{"formula": "Sb2Te3", "sg": "Pnma", "case": "2D sheet, 1L nanosheet", "xc": "PBE+D3(BJ)", "heat of formation [eV per atom]": 0.0}
{"formula": "Ga3Al3As4P2", "sg": "P1", "xc": "GGA-PBEsol", "heat of formation [eV per atom]": -0.4}
{"formula": "ordered Sn0.1Si0.4Ge0.5", "sg": "Imm2", "xc": "PET-OMAD-S (machine-learned potential)", "heat of formation [eV per atom]": 0.0}
{"formula": "L12 Pt3Fe", "sg": "Pm-3m", "xc": "r²SCAN", "remark": "not the ground state; doubtful: it includes the strain energy of another functional's geometry", "heat of formation [eV per atom]": -0.3, "measured": "formation enthalpy -82.6 kJ/mol (give or take 0.024)"}
{"formula": "Ni2AuIn2", "sg": "P3m1", "xc": "GGA-PBEsol", "heat of formation [eV per atom]": -0.2}
{"formula": "CdHgS2", "sg": "P3m1", "xc": "SevenNet-0 (machine-learned potential)", "heat of formation [eV per atom]": -0.4}
{"formula": "PdAsP", "sg": "Cc", "xc": "PET-OMat-S (machine-learned potential)", "heat of formation [eV per atom]": -0.3}
{"formula": "ZrTaNb2N4", "sg": "P3m1", "xc": "GGA-PBE", "remark": "doubtful: it includes the strain energy of another functional's geometry", "heat of formation [eV per atom]": -1.3}
{"formula": "TaNb2Al9", "sg": "Immm", "xc": "GGA-PBEsol", "heat of formation [eV per atom]": -0.4}
{"formula": "VTaO4", "sg": "Pmn2_1", "xc": "r2SCAN+rVV10", "remark": "doubtful: it includes the strain energy of another functional's geometry", "heat of formation [eV per atom]": -2.9}
{"formula": "MnFe3Co4B4", "sg": "Amm2", "xc": "GGA-PBE", "remark": "doubtful: it includes the strain energy of another functional's geometry", "heat of formation [eV per atom]": -0.3}
{"formula": "TiV3O8", "sg": "P2/m", "xc": "GGA-PBE", "heat of formation [eV per atom]": -2.6}
{"formula": "Co5Cu", "sg": "Cm", "xc": "GGA-PBE", "heat of formation [eV per atom]": 0.1}
{"formula": "CuSeS", "sg": "Pca2_1", "xc": "GGA-PBE", "heat of formation [eV per atom]": -0.1}
{"formula": "LaPd2Sb2", "sg": "P4/nmm", "xc": "PET-MAD-S 1.6 (machine-learned potential)", "heat of formation [eV per atom]": -0.9}
{"formula": "HfMoCN", "sg": "P3m1", "xc": "MACE-MPA-0 (machine-learned potential)", "heat of formation [eV per atom]": -0.6}